{"compound": "BiTeCl", "space_group": "P63mc", "system": "+0.75% uniaxial strain along [0001]", "method": "HSEsol", "calculated Eg [eV]": 1.74, "experiment": "unstrained BiTeCl (polar hexagonal layered, P63mc): band gap 0.7 eV (optical spectroscopy)"}
{"compound": "2H-CuScO2", "system": "(0001) biaxial strain, ε = -0.8%", "method": "HSE06", "remark": "doubtful: the step to a band edge, which was taken from another method's bands, may not hold here", "calculated Eg [eV]": 3.79, "experiment": "unstrained CuScO2 (phase not stated): optical gap 3.3 eV"}
{"compound": "Ni8PtFe3", "space_group": "C2/m, no. 12", "method": "EAM (force field)", "K0 [GPa]": 172}
{"compound": "Na2Cl3", "space_group": "R-3c, no. 167", "method": "PET-MAD-S 1.6 (machine-learned potential)", "V/N [Å3/atom]": 24.9}
{"compound": "barium metagermanate (BaGeO3)", "space_group": "P6_3mc, no. 186", "method": "MACE-MPA-0 (machine-learned potential)", "V/N [Å3/atom]": 14.9}
{"compound": "MnTiCa2O6", "space_group": "P4/mmm, no. 123", "method": "PBEsol", "formation energy from the elements [eV atom⁻¹]": -2.79}
{"compound": "GaIn2SbAs2", "space_group": "P3m1, no. 156", "system": "uniaxial strain ∥ [0001]: +0.8%", "method": "PBEsol", "electronic density of states near the Fermi level (within about 0.2 eV) [states/eV per atom]": 0.085, "strain energy [meV per atom]": 0.498, "uniaxial stress (tension positive) [GPa]": 0.682}
{"compound": "ordered Sn0.5Ge0.5O", "space_group": "P4/nmm, no. 129", "system": "(001) biaxial strain, ε = +1.5%", "method": "LDA", "calculated direct band gap [eV]": 1.865}